CoSnF<sub>6</sub> (R-3) / DFT-PBE / largest atomic moment 2.57 μB / magnetisation 0.00 T / lead of parallel spins over the best other order -4 meV per magnetic atom
TlBiO<sub>2</sub> (Pmma) / r2SCAN+rVV10 / density 9.25 g/cm³ / cohesive energy 3.73 eV/atom
ScCo<sub>3</sub>B<sub>2</sub> (P6/mmm) / DFT-r2SCAN / largest atomic moment 0.55 μB / magnetisation 0.00 T / size of the spin polarisation at Fermi level 0.0 %
Zn<sub>2</sub>In<sub>2</sub>S<sub>5</sub> (R3m) / DFT-HSE06 / theoretical band gap 0.71 eV [lab value: band gap = 2.62 eV (IIIa, 300 K, direct, E perpendicular to c, reflection)]
Sr<sub>2</sub>CuO<sub>3</sub> (Immm) / r2SCAN+rVV10 / density 5.56 g/cm³ / energy above competing phases -38 meV/atom / cohesive energy 5.12 eV/atom
NaSb<sub>3</sub>F<sub>10</sub> (Cm) / r2SCAN+D3 / formation energy -2.54 eV/atom
RbNi<sub>2</sub>P<sub>2</sub> (C2/c) / r2SCAN+rVV10 / density 4.52 g/cm³ / energy above competing phases -37 meV/atom / cohesive energy 4.12 eV/atom / states at Fermi level 0.37 per eV per atom
Y<sub>2</sub>GeCl<sub>2</sub> (R-3m) / r2SCAN+rVV10 / density 4.06 g/cm³ / energy above competing phases -39 meV/atom / cohesive energy 5.03 eV/atom
Ta<sub>3</sub>SeI<sub>7</sub> (P3m1) / r2SCAN+D3 / theoretical band gap of a free layer 0.88 eV
Ag<sub>2</sub>MnTeO<sub>6</sub> (Imm2) / DFT-PBE / largest atomic moment 2.19 μB / magnetisation 0.00 T / lead of parallel spins over the best other order -23 meV per magnetic atom
K<sub>2</sub>PtBr<sub>4</sub> (P4/mmm) / DFT-r2SCAN / density 4.13 g/cm³ / energy above competing phases 12 meV/atom / cohesive energy 3.12 eV/atom
YNi (P6<sub>3</sub>/mmc) / DFT-PBE / density 5.83 g/cm³ / energy above competing phases 87 meV/atom / cohesive energy 4.83 eV/atom / states at Fermi level 0.55 per eV per atom
Cs<sub>2</sub>BeHfO<sub>4</sub> (I-4) / DFT-r2SCAN / density 6.00 g/cm³ / cohesive energy 5.53 eV/atom
ThHfN<sub>3</sub> (Pbam) / DFT-HSE06 / theoretical band gap 1.70 eV
Na<sub>2</sub>ScSbS<sub>4</sub> (P2/m) / DFT-r2SCAN / volume 21.6 Å³/atom
rock-salt AgCl / AFQMC on cohesion (with the RPA's size correction) / cohesive energy by AFQMC 2.79 eV per atom / share of the cohesive energy that comes from correlation 40 % [lab value: cohesive energy = 533.3 kJ/mol (enthalpy of atomisation at 298 K)]
Tl<sub>2</sub>Ba<sub>2</sub>O<sub>3</sub> (R-3m) / r2SCAN+rVV10 / magnetic moment 0.00 μB/atom
SrCu<sub>2</sub>ZnO<sub>4</sub> (P4/mmm) / DFT-r2SCAN / volume 13.4 Å³/atom
Cs<sub>2</sub>CoF<sub>6</sub> (Fm-3m) / r2SCAN+U / density 4.13 g/cm³ / energy above competing phases -81 meV/atom
KV<sub>2</sub>O<sub>4</sub> (Pmmn) / r2SCAN+U (remark: the magnetic order is undecided) / largest atomic moment 1.40 μB / magnetisation 0.37 T / lead of parallel spins over the best other order 0.0 meV per magnetic atom
Gd2IrTl2 (Pn-3m) / DFT-r2SCAN / bulk modulus 71 GPa
Ca<sub>2</sub>FeCo<sub>2</sub>Ge<sub>5</sub> (Ibam) / DFT-r2SCAN / magnetic moment 0.24 μB/atom
K3Ag3As2 (R-3m) / DFT-HSE06 / volume 28.5 Å³/atom [lab value: volume = 27.64 Å³/atom (diffraction)]
CdPoO<sub>3</sub> (Cc) / r2SCAN+rVV10 / shear modulus 20 GPa / Young's modulus 55 GPa
KCuAsO<sub>4</sub> (I-4), element: K / DFT-r2SCAN / mean binding energy of the K 4.46 eV per atom / mean voltage for removing all the K 4.46 V / swelling with the K, against the emptied crystal 37.5 % / energy above rivals with all the K removed 124 meV per atom / mean voltage of taking out all its K 4.46 V
Li<sub>2</sub>Mo<sub>5</sub>Ga (I4/mmm) / DFT-PBE / volume 14.8 Å³/atom
NpP<sub>2</sub> (I4mm) / DFT-r2SCAN / magnetic moment 0.03 μB/atom
Sb<sub>4</sub>H<sub>3</sub>Cl<sub>9</sub> (Pm) / r2SCAN, of the electrons alone, at long wavelengths / refractive index 1.815 / birefringence 0.367
Cu<sub>2</sub>FeHfS<sub>4</sub> (P-4m2) / DFT-r2SCAN (remark: the magnetic order is undecided) / largest atomic moment 3.33 μB / magnetisation 0.02 T / size of the spin polarisation at Fermi level 6 %
Ca<sub>3</sub>CdSn<sub>2</sub> (P-3m1) / DFT-r2SCAN / formation energy -0.63 eV/atom
ScPtSi (P-62m) / DFT-r2SCAN / density 9.16 g/cm³ / energy above competing phases 53 meV/atom / cohesive energy 6.01 eV/atom / states at Fermi level 0.39 per eV per atom
NiFeO(PO4) (Pnma) / r2SCAN+U / largest atomic moment 3.90 μB / magnetisation 0.00 T / lead of parallel spins over the best other order -69 meV per magnetic atom